Simulation summary

YMgGa4 (P-6m2) by r2SCAN => real part of the dielectric constant at a wavelength of 633 nm -9.7, dielectric loss factor ε″ at 633 nm wavelength 28
C₂₆H₆F₁₀N₂ (P1̄) by r²SCAN+rVV10 => volume 11.2 Å3/atom; vs expt.: volume = 11.74 Å³/atom (100 K, diffraction)
PuTcB4 (Pbam) by r2SCAN => average Bader volume of Pu 16.6 Å^3, average Bader volume of Tc 13.2 Å^3, average Bader volume of B 8.2 Å^3
CoAgSe₂ (C2/m) by r2SCAN => volume-normalised absorption cross-section of a small spherical particle in water over 400–700 nm 12 μm²/μm³, volume-normalised absorption cross-section of a small spherical particle in water over 700–1350 nm 2.5 μm²/μm³
NiAs-type ZrTe by HSE06 => calculated energy gap including spin-orbit interaction 0.00 eV
Zr2MoAu (P4/mmm) by r2SCAN => nearest-neighbour Zr–Mo distance 2.87 Å, nearest-neighbour Zr–Au distance 2.98 Å
In₂Pd₅Ge (Pbam) by r2SCAN => DOS at the Fermi level 0.34 per eV per atom
PtLaSi₃ (I4mm) by r2SCAN => lightness in the CIE L*a*b* color space 78, colour parameter a* -1, color parameter b* 0.00, colour coordinate C* (CIELAB) 1
GaNi₈As₂ (Immm) by r2SCAN => C11 264 GPa, C12 172 GPa, C13 155 GPa, C22 246 GPa, C23 153 GPa, C33 250 GPa
AgMg₂Sc₂ (I4/mmm) by r2SCAN => (ρλ)_max (worst transport axis) 23.8 ×10⁻¹⁶ Ω m²
Ni₂MnCr (I4/mmm) by r2SCAN => imaginary part of the dielectric constant due to interband transitions at 0.5 eV 42, imaginary part of the dielectric constant due to interband transitions at 0.75 eV 30, imaginary part of the dielectric constant due to interband transitions at 1 eV 30, imaginary part of the dielectric constant due to interband transitions at 1.25 eV 32, imaginary part of the dielectric constant due to interband transitions at 1.5 eV 34, imaginary part of the dielectric constant due to interband transitions at 2 eV 52
KYPo2 (R-3m) by r²SCAN shifted to the HSE06 gap + SOC => calculated absorption onset energy minus bandgap 0.83 eV, optical absorption edge at 10 μm⁻¹ (direct transitions only) 2.00 eV, linear absorption coefficient (direct transitions, 589 nm) 19 per μm, ideal PCE at 0.5 μm absorber thickness (direct transitions only) 11.9 %